First-principles data

RuTaO4 in C2/m, No. 12
functional: DFT-r2SCAN
V/N: 11 Å3/atom

AlAs
functional: DD-RSH-CAM with spin-orbit coupling
calculated bandgap energy: 2.1 eV
measured: band gap 2.23 eV (4 K)

PbTi2O6 in P-31m, No. 162
functional: HSE06, on the structure from B3LYP, of the electrons alone, at long wavelengths
n_HSE06: 2.438
HSE06 birefringence: 0.138

Zr5CuBi3 in P63/mcm
functional: DFT-r2SCAN
intermediate-to-maximum principal plasma frequency ratio: 0.54
solar absorptance αs (flat surface): 47 %
visible light transmittance of a film 200 nm thick: 0.00 %
plasmonic FOM (−Re ε/Im ε) at 555 nm: 0.00
spectral reflectance at 555 nm: 51 %
difference in %R between polarizations (λ = 555 nm): 7 points